[MACE-MPA-0 (machine-learned potential)] MgCdIn4O8 in No. 216: formation energy = -1.81 eV/atom
[LDA] WTaSi4 in Pmma: formation energy = -0.20 eV/atom
[PBE] Hf3W3Al2C4 in No. 164 (remark: without LO-TO splitting): highest optical phonon frequency at Γ = 669 cm-1
[PET-MAD-S 1.6 (machine-learned potential)] CdZnSnO4 in No. 74, under biaxial strain of +0.8% in the (010) plane: E(ε) − E(0) = 1.157 meV/atom, mean in-plane normal stress in the tension-positive convention = 1.800 GPa
[PBEsol] fluorite-type cobalt disilicide: density of states N(E) averaged over approximately EF ± 0.2 eV = 0.343 states/eV per atom, average Fermi velocity = 7.521 10⁵ m/s
[HSE06@PBE] trirutile magnesium tantalate, -0.8% uniaxial strain parallel to [001]: calculated direct gap Eg,dir = 4.832 eV; vs experiment: MgTa2O6 (P42/mnm): optical gap 4.28 eV (at an unstated temperature, from the absorption edge in transmission, on a single crystal)
[TPSS] InAlSb2 in No. 115: calculated Eg = 0.57 eV
[PBE] ZrSi2C3 in No. 186: minimum optical phonon frequency ω_min at the Γ point (imaginary modes negative) = -39.03 cm-1
[GFN1-xTB (tight binding)] 2H-indium arsenide: elastic modulus C44 = 11.36 GPa
[LDA] Cd2Zn2S3Se in P3m1: calculated Eg = 0.57 eV
[r2SCAN] Ga2AlAsSb2 in No. 44: calculated Eg = 0.98 eV
[PBEsol] Ga4Al2P5Sb in No. 8, under biaxial strain of -0.8% in the (010) plane: length of lattice vector a = 20.27 Å, cell parameter along the b axis = 3.950 Å, unit-cell parameter c = 6.754 Å, ρ_calc = 3.969 g/cm³, mean nearest-neighbour distance = 2.363 Å, min. P–1NN distance = 2.316 Å
[PBE] TaMo3 in No. 139: density of states N(E) averaged over approximately EF ± 0.4 eV = 0.505 states/eV per atom
[PET-OMAD-S (machine-learned potential)] chalcopyrite InGaP2, under biaxial strain of +1.5% in the (001) plane: volume per atom = 22.9 A^3/atom
[SevenNet-l3i5 (machine-learned potential)] Pb3Zr2HfO9 in No. 38: formation energy = -2.48 eV/atom
[optB88-vdW] MoSSe in No. 164: volume per atom = 20.0 A^3/atom
[r2SCAN] HgCdSeTe in No. 119: volume per atom = 32.3 A^3/atom
[rigid-ion Morse (force field)] Sr2CaO3 in No. 164, under biaxial strain of -1.2% in the (0001) plane (remark: without LO-TO splitting): highest optical phonon frequency at Γ = 516 cm-1
[CHGNet 0.3.0 (machine-learned potential)] LaFeLu2O6 in No. 38: volume per atom = 13.3 A^3/atom
[r2SCAN] alpha-SnCN2H5I3 in No. 38: volume per atom = 21.7 A^3/atom; vs experiment: volume 21.13 Å³/atom (340 K, diffraction)
[PBE+U] AgNiGaF6 in No. 163: formation energy = -2.30 eV/atom
[EAM (force field)] Ti3Mo3Cu7 in R3m: minimum optical phonon frequency ω_min at the Γ point (imaginary modes negative) = 74.88 cm-1
[MACE-MPA-0 (machine-learned potential)] Sc2GaAlO6 in Cm: volume per atom = 11.3 A^3/atom
[SevenNet-l3i5 (machine-learned potential)] Zn2HfGeO6 in No. 146: volume per atom = 10.9 A^3/atom
[MS2] SnGeO2 in No. 36: effective mass of electrons = 0.43 m_e
[PBEsol] LaAl7N8 in P4/mmm: calculated Eg = 0.00 eV
[r2SCAN] α-cesium tin iodide, -1.2% uniaxial strain parallel to [111]: E(ε) − E(0) = 0.309 meV/atom, uniaxial stress (tension positive) = -0.168 GPa
[GFN1-xTB (tight binding)] Ru11Mo in Pmm2, +1% uniaxial strain along [100]: volume per atom = 14.6 A^3/atom
[PET-OMat-S (machine-learned potential)] ZrSiC2 in No. 156: minimum optical phonon frequency ω_min at the Γ point (imaginary modes negative) = 45.85 cm-1
[PBE] Na2AgSn in No. 194, +0.75% uniaxial strain parallel to [0001]: density of states N(E) averaged over approximately EF ± 0.2 eV = 0.549 states/eV per atom, E(ε) − E(0) = 0.041 meV/atom, uniaxial stress (tension positive) = 0.192 GPa
[PBE+D3(BJ)] Ta3NbS7Se in No. 156, under biaxial strain of +3% in the (0001) plane: E(ε) − E(0) = 24.62 meV/atom, mean in-plane normal stress in the tension-positive convention = 6.812 GPa
[BKS (force field)] SiO2 in I41/amd, -2.4% uniaxial strain along [100], other dimensions held: E(ε) − E(0) = 10.90 meV/atom, uniaxial stress (tension positive) = -18.46 GPa